{"formula": "Ba5Al6", "sg": "P-6m2", "case": "Ca substituting for Ba (16-fold site), 1 in 15", "xc": "AM05", "DOS within ~0.4 eV of EF [states/eV per atom]": 0.690}
{"formula": "hexagonal LaNi₂In", "sg": "P6₃/mmc, #194", "case": "Y(La) center, 1 in every 8 substituted", "xc": "BEEF-vdW", "DOS within ~0.4 eV of EF [states/eV per atom]": 0.715}
{"formula": "hexagonal ScFe₆Ge₆", "sg": "P6/mmm, #191", "xc": "r2SCAN meta-GGA", "remark": "not the ground state", "DOS within ~0.4 eV of EF [states/eV per atom]": 0.473, "spin polarization P close to the Fermi level [%]": -12.02, "highest spin magnetic moment among all atomic sites [μ_B]": 2.461, "experiment": "ordered moment = 1.52 μB (for Fe, 2 K, powder neutron diffraction)"}
{"formula": "Zr5C3N2", "sg": "C2/m", "case": "Mo substituting for Zr (site 3 of 3), 1 in 15", "xc": "r2SCAN+SOC", "DOS within ~0.4 eV of EF [states/eV per atom]": 0.243}
{"formula": "hexagonal Pt₃In₂", "sg": "P6₃/mmc, #194", "case": "Pd(Pt) center, 1 in every 24 substituted", "xc": "OFR2", "remark": "doubtful", "DOS within ~0.4 eV of EF [states/eV per atom]": 0.226}
{"formula": "Sc8Si3Te4Se", "sg": "R-3m", "case": "neutral Si interstitial, 32-atom cell", "xc": "HSE06 hybrid DFT", "DOS within ~0.4 eV of EF [states/eV per atom]": 0.323}
{"formula": "cubic Ba₂YPdO₆", "sg": "Fm3̄m, #225", "xc": "r2SCAN+SOC", "DOS within ~0.4 eV of EF [states/eV per atom]": 0.757}
{"formula": "AlB2-type magnesium diboride", "sg": "P6/mmm, #191", "case": "Bi(Mg) center, 1 in every 8 substituted", "xc": "HSE06 hybrid DFT", "DOS within ~0.4 eV of EF [states/eV per atom]": 0.172}
{"formula": "tetragonal MgSc₂Au", "sg": "P4/mmm, #123", "xc": "HSEsol", "DOS within ~0.4 eV of EF [states/eV per atom]": 0.348}
{"formula": "trigonal Ti₃FeAl₃Si₂", "sg": "P31m, #157", "xc": "BEEF-vdW", "DOS within ~0.4 eV of EF [states/eV per atom]": 0.755}
{"formula": "tetragonal CrPd₁₂Bi₃", "sg": "P4/mmm, #123", "case": "neutral Pd(Bi) center (site 2 of 2), 32 atoms per supercell", "xc": "r2SCAN+rVV10", "DOS within ~0.4 eV of EF [states/eV per atom]": 0.759, "spin polarization P close to the Fermi level [%]": 26.67, "net magnetic moment of the simulation cell (spin only) [μ_B]": 7.102, "highest spin magnetic moment among all atomic sites [μ_B]": 3.581}
{"formula": "Y7Pd2Se2", "sg": "Imm2", "case": "neutral Y vacancy (next to 2 Pd and 2 Se), 33-atom cell", "xc": "r2SCAN+D3(BJ)", "DOS within ~0.4 eV of EF [states/eV per atom]": 0.825}
{"formula": "tetragonal ScMnFe₂C", "sg": "P4/mmm, #123", "case": "B(C) center, 1 in every 8 substituted", "xc": "DFT (PBEsol)", "DOS within ~0.4 eV of EF [states/eV per atom]": 0.997, "net magnetic moment of the simulation cell (spin only) [μ_B]": 0.000, "highest spin magnetic moment among all atomic sites [μ_B]": 1.534}
{"formula": "cubic Ta₂Ir₆B", "sg": "Fm3̄m, #225", "xc": "DFT (PBEsol)", "DOS within ~0.4 eV of EF [states/eV per atom]": 0.527}
{"formula": "Nb3MoRu", "sg": "C2/c", "xc": "optB88-vdW", "DOS within ~0.4 eV of EF [states/eV per atom]": 0.589}
{"formula": "V6IrAl", "sg": "Pm-3", "case": "neutral Ir vacancy, 32-atom cell", "xc": "HSE06 hybrid DFT", "DOS within ~0.4 eV of EF [states/eV per atom]": 0.749}
{"formula": "tetragonal Ba₂MgAg₂", "sg": "P4/mbm, #127", "xc": "r2SCAN meta-GGA", "DOS within ~0.4 eV of EF [states/eV per atom]": 0.684}
{"formula": "LaYCu4Si4", "sg": "Cmmm", "xc": "HSE12s", "DOS within ~0.4 eV of EF [states/eV per atom]": 0.203, "Hill shear modulus [GPa]": 77.83, "VRH Young's modulus [GPa]": 188.6, "maximum zone-centre vibrational frequency of the computational cell [cm^-1]": 431.9, "VRH Poisson's ratio": 0.212, "polycrystalline P-wave velocity [km s⁻¹]": 5.976}
{"formula": "trigonal LaPt₃PdB", "sg": "P3̄1m, #162", "case": "neutral V(B) center, 36 atoms per supercell", "xc": "r2SCAN meta-GGA", "DOS within ~0.4 eV of EF [states/eV per atom]": 0.352}
{"formula": "rhombohedral ZrNb₃C₃", "sg": "R3m, #160", "case": "Ti(Zr) center, 1 in every 4 substituted", "xc": "HSE12s", "DOS within ~0.4 eV of EF [states/eV per atom]": 0.459}
{"formula": "triclinic Pt₂Au₄GaSn₅", "sg": "P1, #1", "case": "well-separated dopants", "xc": "r2SCAN+SOC", "DOS within ~0.4 eV of EF [states/eV per atom]": 0.365}
{"formula": "rhombohedral V₃Cr₄", "sg": "R3̄, #148", "case": "Mn(Cr) center (next to 8 Cr), 1 in every 16 substituted", "xc": "DFT (PBEsol)", "DOS within ~0.4 eV of EF [states/eV per atom]": 0.779}
{"formula": "tetragonal Sr₂Pd", "sg": "I4/mmm, #139", "xc": "SOGGA", "DOS within ~0.4 eV of EF [states/eV per atom]": 0.647}
{"formula": "tetragonal MnNi₆Zn", "sg": "P4/mmm, #123", "case": "In(Zn) center, 1 in every 4 substituted", "xc": "r2SCAN meta-GGA", "DOS within ~0.4 eV of EF [states/eV per atom]": 0.696, "spin polarization P close to the Fermi level [%]": -41.93, "net magnetic moment of the simulation cell (spin only) [μ_B]": 26.48, "highest spin magnetic moment among all atomic sites [μ_B]": 3.620}